Computed values

When BaSrHf2O6 (space group Amm2) is calculated with GGA-PBEsol, the cell volume per atom is 14.1 Å³/atom.

When a two-dimensional crystal of BiSbSeTe2 is calculated with rSCAN, the average electron effective mass is 0.11 m0.

When trigonal Cu2InO4Sc (space group P-3m1, #164) (under biaxial strain of +3% in the (0001) plane) is calculated with GGA-PBEsol, the cell volume per atom is 13.6 Å³/atom.

We ran GGA-PBE on a two-dimensional crystal of MoO6Te (remark: doubtful) and found that its E_vac − E_CBM is 7.92 eV.

Experimentally, unstrained CoF4Li (P21/c) has an ordered moment of 3.62 μB (for Co, 2 K, neutron powder diffraction). When monoclinic CoF4Li (space group P2_1/c, #14) (ε_[010] = -2%, uniaxial) is calculated with GGA-PBE, the largest atomic spin magnetic moment is 3.014 μB, the energy relative to the unstrained structure is 0.872 meV per atom and the applied uniaxial stress (σ > 0 for tension) is -0.930 GPa.

In the lab, unstrained ZnAl2S4 (spinel, Fd-3m) shows a band gap of 3.42 eV. When cubic zinc aluminum sulfide (space group Fd-3m, #227) (under uniaxial strain of +1.6% in the [110] direction, other dimensions fixed) is calculated with HSE06@PBE, the calculated energy gap is 3.29 eV.

We ran GGA-PBE on tetragonal ordered Ga0.4Al0.6As (space group I-4m2, #119) (under biaxial strain of +0.8% in the (001) plane) (remark: doubtful) and found that its low-frequency dielectric constant is 13.8.

When orthorhombic Co4Fe3Pd4Pt (space group Pmm2, #25) is calculated with r²SCAN, the magnetic moment is 1.53 μ_B/atom.

When tetragonal Rh2Si2Y (space group I4/mmm, #139) is calculated with PET-MAD-S 1.6 (machine-learned potential) (remark: without LO-TO splitting), the maximum zone-center phonon frequency (no LO-TO splitting) is 434 cm⁻¹.

We ran r2SCAN+D3(BJ) on orthorhombic AlB3N3P (space group Pmm2, #25) and found that its average electron effective mass is 0.56 m0.

We ran GGA-PBE on tetragonal GeHgSTe (space group P4/mmm, #123) and found that its density of states within about 0.2 eV of the Fermi energy is 0.256 states/eV per atom.

We ran EAM (force field) on W3Mo5 (space group P2/m) and found that its shear modulus (VRH average) is 135.4 GPa, its modulus of elasticity (Hill average) is 353.1 GPa, its Poisson's ratio νH in the Hill approximation is 0.304, its polycrystalline P-wave velocity is 5.963 km s⁻¹, its polycrystalline transverse sound velocity is 3.163 km s⁻¹ and its θD from elastic constants is 419.2 K.

When marcasite-type osmium diphosphide (space group Pnnm, #58) is calculated with r²SCAN, the minimum optical phonon frequency ω_min at the Γ point (imaginary modes negative) is 157.9 cm⁻¹.

As measured, WO3 (P21/c) has a formation enthalpy of -847.9 kJ/mol, or -2.197 eV/atom (298 K). When monoclinic tungstic oxide (space group P2_1/c, #14) is calculated with GGA-PBE, the ΔHf is -2.25 eV atom⁻¹.

We ran PET-OMAD-S (machine-learned potential) on WTiO4 (space group Cmmm) (at 6 GPa) and found that its cell volume per atom is 10.5 Å³/atom.

When trigonal Co9TaTiW (space group P3m1, #156) is calculated with EAM (force field), the compression modulus is 189 GPa.